Simulation summary

Q: What does HSE06 give for tetragonal Li₂ZnGeS₄ (No. 121)?
A: The calculated lowest direct band-gap energy E_dir is 3.411 eV.
Experimentally, Li2ZnGeS4 (β, monoclinic, Pc) has a band gap of 3.49 eV.

Task: estimate the GW (G0W0@PBEsol) result for trigonal SrMg₂As₂ (No. 164) (+3% uniaxial strain along [0001]).
Answer: calculated lowest direct band-gap energy E_dir 2.206 eV

Task: estimate the HSE06+D3(BJ) result for monoclinic Hf₂IClBr₄ (No. 6).
Answer: calculated lowest direct band-gap energy E_dir 0.849 eV

Task: estimate the RS-DDH result for tetragonal scheelite BiVO₄ (-1% uniaxial strain along [001]).
Answer: calculated lowest direct band-gap energy E_dir 3.414 eV

Q: What does PBEsol give for Mg2InNbO6 (R3) (on the lattice of Mg2LaNbO6)?
A: The calculated lowest direct band-gap energy E_dir is 3.301 eV.

Task: estimate the HSE06 result for tetragonal ordered Mg₀.₅Zn₀.₅S (No. 141) (on the lattice of MgCdS2).
Answer: calculated lowest direct band-gap energy E_dir 2.257 eV

Q: What does HLE17 give for rhombohedral ZnGeN₂ (No. 166) (+2% biaxial strain in the (10-10) plane)?
A: The calculated lowest direct band-gap energy E_dir is 1.380 eV.
Experimentally, unstrained ZnGeN2 (Pna21) has a band gap of 3.2 eV.

Task: estimate the TM result for orthorhombic CaZn₄Se₄Te (No. 44) (+3% shear strain between [100] and [010]).
Answer: calculated lowest direct band-gap energy E_dir 1.219 eV

Q: What does HSE06 give for tetragonal ordered Ga₀.₆Al₀.₄N (No. 119) (at 6 GPa)?
A: The calculated lowest direct band-gap energy E_dir is 4.021 eV.
In the lab, Ga0.6Al0.4N (alloy, wurtzite, P63mc) shows a band gap of 4.22 eV (film, 295 K, optical transmission).

Q: What does PBEsol give for tetragonal CaHN (No. 107)?
A: The calculated lowest direct band-gap energy E_dir is 2.197 eV.

Task: estimate the HSE12s result for Mg3BiI3 (Pm).
Answer: calculated lowest direct band-gap energy E_dir 1.639 eV and hole eff. mass (directional harmonic avg.) 0.343 m_0

Task: estimate the vdW-DF-C09 result for tetragonal Pb₄Zr₃O₁₀ (No. 139).
Answer: calculated lowest direct band-gap energy E_dir 2.125 eV

Q: What does DD-r2SCANH give for Al2Se2Te (I41md) (at 8 GPa)?
A: The calculated lowest direct band-gap energy E_dir is 3.178 eV.

Q: What does HSE06 give for tetragonal CuAgHgSnS₄ (No. 82) (+2.25% biaxial strain in the (001) plane)?
A: The calculated lowest direct band-gap energy E_dir is 0.755 eV, the strain energy is 4.238 meV/atom and the avg. in-plane stress (+ = tension) is 1.361 GPa.

Task: estimate the evGW0@r2SCAN result for tetragonal TiSiC₂ (No. 115).
Answer: calculated lowest direct band-gap energy E_dir 0.974 eV

Q: What does r2SCAN+SOC give for orthorhombic Na₂PtS₂ (No. 36)?
A: The calculated lowest direct band-gap energy E_dir is 1.825 eV.